{"formula": "ScN", "sg": "P63/mmc", "experiment": "ScN (Fm-3m): band gap 0.9 eV", "xc": "hybrid DFT (HSE06)", "computed band-gap energy [eV]": 1.07}
{"formula": "Al5Co2MnPtNi", "sg": "Pm", "case": "on the lattice of Fe5Co2MnPtNi", "xc": "DFT (PBE)", "computed band-gap energy [eV]": 0.00}
{"formula": "AlBN2", "sg": "Pmm2", "xc": "PBE0@PBE", "computed band-gap energy [eV]": 4.38}
{"formula": "Al4AsPSb2", "sg": "Pm", "case": "Pm order with 46% unlike pairs", "xc": "HSE06@PBE", "computed band-gap energy [eV]": 1.28}
{"formula": "Mo2S3Te", "sg": "P3m1", "case": "+4.5% uniaxial strain along [0001]", "xc": "PBE+D3(BJ)", "computed band-gap energy [eV]": 0.00}
{"formula": "ZrGeO4", "sg": "Cmmm", "xc": "GW (G₀W₀@PBE)", "computed band-gap energy [eV]": 3.02}
{"formula": "NiAs2", "sg": "C2/c", "case": "+1% uniaxial strain along [001]", "experiment": "unstrained NiAs2 (β, rammelsbergite, marcasite type, Pnnm): band gap 0.05 eV (ceramic, approximate thermal gap from 400-500 K data, sintered sample, resistivity versus temperature)", "xc": "r²SCANh", "remark": "doubtful: the k-points may have missed a band edge, or a crossing of bands", "computed band-gap energy [eV]": 1.03}
{"formula": "GaSb", "sg": "F-43m", "case": "on the lattice of InSb", "experiment": "unstrained GaSb (zinc blende, F-43m): band gap 0.72 eV (300 K, optical absorption)", "xc": "PBE0", "computed band-gap energy [eV]": 0.00}
{"formula": "Hf2ZrGeO8", "sg": "P-42m", "xc": "AM05", "computed band-gap energy [eV]": 3.80}
{"formula": "Bi2FeAlO6", "sg": "Pmm2", "case": "-1% biaxial strain in the (001) plane", "xc": "rev-vdW-DF2", "remark": "not the ground state", "computed band-gap energy [eV]": 0.50}
{"formula": "SnS", "case": "ultrathin sheet, +1.5% biaxial strain in its plane", "xc": "DFT (r2SCAN)", "remark": "doubtful: it relaxed to a cell whose proportions differ from the given one's by over 8%", "computed band-gap energy [eV]": 2.02}
{"formula": "body-centered cubic Tc", "experiment": "Tc (P63/mmc): band gap 0 eV (a metal, no gap)", "xc": "PW91", "computed band-gap energy [eV]": 0.00}
{"formula": "FeCoNi2", "sg": "Pmm2", "xc": "RPBE", "computed band-gap energy [eV]": 0.00}
{"formula": "YScAl2N4", "sg": "P2/m", "xc": "PBEsol0", "computed band-gap energy [eV]": 2.32}
{"formula": "KBe2BO3F2", "sg": "R32", "experiment": "optical gap 8.43 eV (UV absorption edge)", "xc": "DFT (PBEsol)", "computed band-gap energy [eV]": 6.16}
{"formula": "Ag2GaAlO4", "sg": "C2/m", "case": "at 20 GPa", "xc": "HSE06@PBE", "computed band-gap energy [eV]": 2.21}
{"formula": "Al4PSb3", "sg": "P-4m2", "case": "+3% shear strain between [001] and [110]", "xc": "GW (G₀W₀@PBE)", "computed band-gap energy [eV]": 1.30}
{"formula": "PtSeTe", "sg": "P3m1", "xc": "DFT (PBE)", "computed band-gap energy [eV]": 0.00}
{"formula": "Ru2RhNiAl4", "sg": "R-3m", "case": "-3% uniaxial strain along [0001]", "xc": "PW91", "computed band-gap energy [eV]": 0.00}
{"formula": "Cs2HF", "sg": "R-3m", "case": "-1.2% uniaxial strain along [0001]", "xc": "HSE06@PBE", "computed band-gap energy [eV]": 4.24}
{"formula": "Ge2Si", "sg": "Imm2", "xc": "HSE06@PBE", "computed band-gap energy [eV]": 1.03}
{"formula": "TaMo5N6", "sg": "Cm", "xc": "DFT (r2SCAN)", "computed band-gap energy [eV]": 0.00}
{"formula": "TiMoTe4", "case": "ultrathin sheet, +2% uniaxial strain along a shortest lattice vector", "xc": "DFT (PBEsol)", "computed band-gap energy [eV]": 0.00}
{"formula": "NaGaZr2O6", "sg": "P4/mmm", "xc": "revPBE", "computed band-gap energy [eV]": 0.00}